Calculated properties

At the DFT-PBEsol level, CdPbS2 (P4/mmm) shows a D(E) averaged from about 0.4 eV below to about 0.4 eV above EF of 0.150 states/eV per atom, a highest Gamma-point phonon wavenumber of the calculated cell of 192.1 cm-1 and a mixing energy relative to PbS and CdS in the Fm-3m structure of 72.09 meV per atom. At the DFT-PBEsol level, Sc3P2Se (Immm) shows a K0 of 100 GPa. At the DFT-PBEsol level, bromellite (beryllia) (+1% biaxial strain in the (10-10) plane) shows a static dielectric constant of 7.2. Experimentally, unstrained BeO (P63mc) has a static permittivity of 6.8 (99.5% BeO ceramic). At the DFT-PBEsol level, Ti2WAl5 (Pmm2) shows a K0 of 132 GPa. At the HISS+SOC level, ordered Mg0.5Hg0.5Se (I-42d) shows a volume per atom of 27.3 Å³/atom. At the DFT (LDA) level, ZrGe (Fm-3m) shows a D(E) averaged from about 0.2 eV below to about 0.2 eV above EF of 0.246 states/eV per atom and a ⟨vF⟩ of 4.759 10⁵ m/s. According to PET-OMat-S (machine-learned potential), ordered Cd0.8Hg0.2S0.2Se0.8 (R3m) has a stiffness matrix element C44 of 13.23 GPa, a Poisson's ratio from the Hill-averaged bulk and shear moduli of 0.348, a polycrystalline P-wave velocity of 3.403 km/s, a transverse acoustic velocity vT in polycrystalline form of 1.644 km/s and a Debye temperature from elastic constants of 178.4 K. According to DFT-HSE06, ZrPdGe (F-43m) (on the lattice of TiPdGe) has a calculated band gap of 1.03 eV. At the optB88-vdW level, MgCdMn4Te6 (P3m1) (on the lattice of MgCdZn4Te6) shows a net magnetic moment μ of 1.64 μ_B/atom. According to N12, IrAsSe (P213) has a static dielectric constant of 21.4. According to PET-OMAD-S (machine-learned potential), Ca3Mg3Ga2 (P-62m) has a lowest zone-center optical phonon frequency (negative if imaginary) of 88.07 cm-1. At the DFT-PBEsol level, Mg3Zr2 (R-3m) (+3% biaxial strain in the (0001) plane) shows a volume per atom of 23.7 Å³/atom. According to TPSS, HfNb (P21/m) has a D(E) averaged from about 0.2 eV below to about 0.2 eV above EF of 1.354 states/eV per atom and a ⟨vF⟩ of 2.915 10⁵ m/s. At the DFT-PBEsol level, zinc sulphide (P3m1) shows a static dielectric constant of 9.0. Experiment gives ZnS (F-43m) a static permittivity of 8.9 (300 K, oscillator fit to infrared reflectivity). At the DFT-HSE06 level, Na3TeO3F3 (R3) shows an a-axis length of 5.685 Å, a ρ of 3.679 g/cc and a mean distance to the closest neighbouring atom of 2.041 Å. According to DFT-PBEsol, InGa2AlAs4 (R3m) has a lowest zone-center optical phonon frequency (negative if imaginary) of 40.80 cm-1, an average κL at room temperature of 16.51 W/(m K), a κph(300 K) perpendicular to the c axis of 19.24 W/(m K) and a mean phonon thermal conductivity κph at room temperature, excluding phonon-isotope scattering of 16.66 W/(m K). According to DFT-r2SCAN, strontium indate (Pnma) (-1% biaxial strain in the (010) plane) has a lowest zone-center optical phonon frequency (negative if imaginary) of 72.82 cm-1, a mean clamped-ion dielectric constant of 4.176 and a polarization-averaged long-wavelength refractive index of 2.043. At the HSEsol+SOC level, CsLiO2Cl (Cm) shows a volume per atom of 23.1 Å³/atom. According to TM, Nb3MoAl2C2 (P3m1) has a calculated band gap of 0.00 eV. According to HSEsol, VTaCN (P31m) has a D(E) averaged from about 0.4 eV below to about 0.4 eV above EF of 0.297 states/eV per atom. According to DFT-HSE06, ordered InP0.2Sb0.8 (R3m) has a D(E) averaged from about 0.2 eV below to about 0.2 eV above EF of 0.028 states/eV per atom. At the DFT-HSE06 level, ordered BaS0.2Se0.8 (Immm) (+2.4% uniaxial strain along [010], other dimensions held) shows a calculated band gap of 2.88 eV. At the DFT-PBEsol level, Zr2CN (P63/mmc) shows an electrical resistivity at 300 K of 43.3 μΩ cm. At the sX-LDA level, SnHgSe2 (P63mc) shows an electron effective mass of 0.56 m0.